Simulation summary

Calculations on GdAgGa2Al (space group I-4m2) with HSE06 (remark: without LO-TO splitting) yield a highest phonon wavenumber at q = 0 (without LO–TO splitting) of 266 cm^-1.
Calculations on VZr2CN2 (space group Imm2) with PBEsol (remark: without LO-TO splitting) yield a highest phonon wavenumber at q = 0 (without LO–TO splitting) of 668 cm^-1.
Calculations on TiRu2RhAl2 (space group Cmmm) (+2.4% uniaxial strain along [010], other dimensions held) with PBEsol (remark: without LO-TO splitting) yield a highest phonon wavenumber at q = 0 (without LO–TO splitting) of 330 cm^-1.
Calculations on AgAlSiO4 (space group I-4) with PET-OMAD-S (machine-learned potential) (remark: without LO-TO splitting) yield a highest phonon wavenumber at q = 0 (without LO–TO splitting) of 928 cm^-1.
Calculations on Cu2B2S3Se (space group C2) (-1% biaxial strain in the (001) plane) with PBEsol (remark: without LO-TO splitting) yield a highest phonon wavenumber at q = 0 (without LO–TO splitting) of 663 cm^-1.
Calculations on Lu2ZrIn (space group P4/mmm) (on the lattice of Sc2ZrIn) with HISS (remark: without LO-TO splitting) yield a highest phonon wavenumber at q = 0 (without LO–TO splitting) of 175 cm^-1.
Calculations on SrCaZr2O6 (space group Pmc21) with PBEsol (remark: without LO-TO splitting) yield a highest phonon wavenumber at q = 0 (without LO–TO splitting) of 768 cm^-1.
Calculations on Ga (space group R-3m) with PBEsol (remark: without LO-TO splitting) yield a highest phonon wavenumber at q = 0 (without LO–TO splitting) of 278 cm^-1. In experiments on Ga (Cmce), the highest zone-centre phonon is 246 cm⁻¹ (Raman scattering).